Computed values

1. Sr2CaO3 [P-3m1]: DFT (PBE) calculated E_g 3.33 eV
2. Zn5S4Te [I-4m2], +1.5% biaxial strain parallel to (001): Stillinger-Weber (force field) V/N 21.9 A^3/atom
3. CoNiCu [I4mm]: DFT (PBEsol) isotropic aggregate V_P 5.924 km s⁻¹, transverse wave speed c_T in a polycrystalline solid 3.151 km s⁻¹, Debye temperature (elastic) 475.6 K
4. NiCl2 [R-3m], same cell size and shape as NiBr2: rev-vdW-DF2 maximum local spin moment 1.446 Bohr magnetons [experimental value: unstrained NiCl2 (R-3m): ordered moment 2.11 μB (for Ni)]
5. HfWN2 [P-6m2]: SevenNet-0 (machine-learned potential) V/N 10.3 A^3/atom
6. CuRh2O4 [Fd-3m], uniaxial [110] strain of +0.75%: DFT (PBEsol) (remark: doubtful) strain averaged over the two transverse directions -0.360 %
7. Ga2AlSb3 [C2221]: DFT (PBEsol) bulk modulus B 53 GPa
8. TiNiGe2 [Pmn2_1], uniaxial [100] strain of -0.75%: DFT (PBEsol) a-axis lattice constant 3.843 Å, length of lattice vector b 5.795 Å, lattice parameter c 5.136 Å, density 7.310 g/cm³, mean NN distance 2.438 Å, minimum first-shell distance around Ti 2.550 Å
9. FeIrNi2 [Pmm2]: PW91 magnetic moment 1.00 Bohr magnetons per atom
10. rock-salt NaBr [Fm-3m], +1.2% biaxial strain in the (001) plane: DFT (PBE) calculated E_g 4.03 eV [experimental value: unstrained NaBr (rock-salt, Fm-3m): band gap 7.5 eV (approximate)]
11. Co2As [P4/nmm]: PET-OMat-S (machine-learned potential) elastic constant C44 18.48 GPa, VRH Poisson's ratio 0.371
12. BaSrHf2O6 [P4/mmm]: DFT-LDA calculated E_g 3.59 eV
13. WSSe [P-3m1]: DFT-LDA calculated minimum vertical band gap 1.753 eV [experimental value: WSSe (alloy, P63/mmc): optical gap 1.77 eV (1 layer, micro-photoluminescence peak)]
14. HfVNi2 [P4/mmm]: SevenNet-l3i5 (machine-learned potential) ΔH_f -0.27 eV atom⁻¹
15. NaFe2As2 [I4/mmm]: DFT-LDA magnetic moment 0.58 Bohr magnetons per atom
16. stannite Cu2ZnGeSe4 [I-42m], +3% biaxial strain in the (001) plane: DFT (PBEsol) lattice strain perpendicular to the (001) planes -3.830 %